At the HSE06 hybrid DFT level, GaSn2CuO4 (space group C2/m) (+3% strain applied along the [001] axis) shows an atomic volume of 14.7 Å³/atom.
According to r2SCAN meta-GGA, CaBaSe2 (space group P6_3/mmc) has an atomic volume of 30.9 Å³/atom.
At the r2SCAN+D3(BJ) level, SiO2 (space group P-3m1) shows an atomic volume of 9.3 Å³/atom. When SiO2 (P3221) is measured, the volume is 12.56 Å³/atom (298 K, diffraction).
At the DFT (PBEsol) level, Y6Cu2AlIn3 (space group I4mm) shows an atomic volume of 23.3 Å³/atom.
According to r2SCAN meta-GGA, AlTaZrC (space group P-6m2) has an atomic volume of 15.6 Å³/atom.
According to HSE06 hybrid DFT, AgZr (space group P-3m1) (remark: doubtful: it relaxed to a cell whose proportions differ from the given one's by over 8%) has an atomic volume of 21.0 Å³/atom. Measurements on AgZr (P4/nmm) find a volume of 19.85 Å³/atom (diffraction).
At the MACE-MPA-0 (machine-learned potential) level, Al3Ir2Fe (space group P4/mmm) shows an atomic volume of 13.0 Å³/atom.
At the r2SCAN+rVV10 level, ReCrNb10 (space group I4/mmm) shows an atomic volume of 17.0 Å³/atom.